Calculated properties

We ran r2SCAN on the neutral Ni vacancy (next to 2 Fe, 8 Ni and 2 Os) in OsFeNi6 (C2/m) (32-atom supercell, referenced to the pure elements) (remark: doubtful: it includes the strain energy of another functional's geometry) and found that its defect formation energy is 1.50 eV. When L10 iron platinum is calculated with PBEsol, the magnetization M is 1.60 Bohr magnetons per atom. In experiments on it, the net moment is 1.7 μB/atom. We ran PBE on NbAl2Ga (I-4m2) and found that its D(E) averaged from about 0.4 eV below to about 0.4 eV above E_F is 0.170 states/eV per atom. When an O-on-N substitution (site 6 of 8) in GeSi5N8 (Pm) (1-in-16 replacement) is calculated with WC (remark: doubtful: it includes the strain energy of another functional's geometry), the energy of substitution is 0.82 eV. We ran r2SCAN on a (110)-oriented TiZrCN surface (P4/mmm) (film 11.2 angstroms in thickness) and found that its avg. NN distance r_NN is 2.160 Å, its film thickness (nucleus to nucleus) is 9.165 Å and its shortest nearest-neighbor distance is 2.035 Å. When Y4Hf3SnO14 (R-3m) is calculated with r2SCAN, the m_h* (harmonic average over directions) is 1.116 m_e. We ran PW91 on Au3CuSn4 (C2/m) and found that its enthalpy of formation is -0.07 eV per atom. We ran PBEsol on the neutral Se vacancy (next to 3 Ti) in WTiSe4 (P-6m2) (24-site supercell) and found that its D(E) averaged from about 0.4 eV below to about 0.4 eV above E_F is 0.309 states/eV per atom. When a (100)-oriented LuNaSSe surface (I4_1md) (film 11.2 angstroms in thickness) is calculated with r2SCAN, the surface energy per unit area is 0.40 J/m2. When a (110)-oriented CsCl-type potassium iodide surface (film 15.4 angstroms in thickness) is calculated with PBE0@PBE, the theoretical min. direct gap is 4.682 eV. Experiment gives bulk KI (Fm-3m) a band gap of 6.3 eV. We ran PBEsol on the neutral H interstitial in Ba2LaCu2TaO8 (P4/mmm) (28-atom supercell, referenced to the pure elements) and found that its defect formation energy is 2.82 eV. We ran PBEsol on a (100)-oriented slab of K2Au3 (≈7 Å thick, Au → Ag substitution at the outermost Au sites) and found that its work function Φ is 2.96 eV. When a (110)-oriented ScAgCdAl surface (F-43m) (film 9.4 angstroms in thickness) is calculated with PBEsol, the theoretical bandgap energy is 0.00 eV. We ran MACE-MPA-0 (machine-learned potential) on Ni2CuSn (Cmcm) and found that its modulus of rigidity (Hill average) is 54.12 GPa and its VRH Young's modulus is 144.4 GPa. We ran PET-MAD-S 1.6 (machine-learned potential) on θ-alumina and found that its volume is 9.4 Å3/atom. Measurements on it find a volume of 9.37 Å³/atom (diffraction). We ran PBE on a (010)-oriented Hf2CuAl3 surface (Cm) (film 6.4 angstroms in thickness) (remark: doubtful: it includes the strain energy of another functional's geometry) and found that its surface energy per unit area is 1.71 J/m2.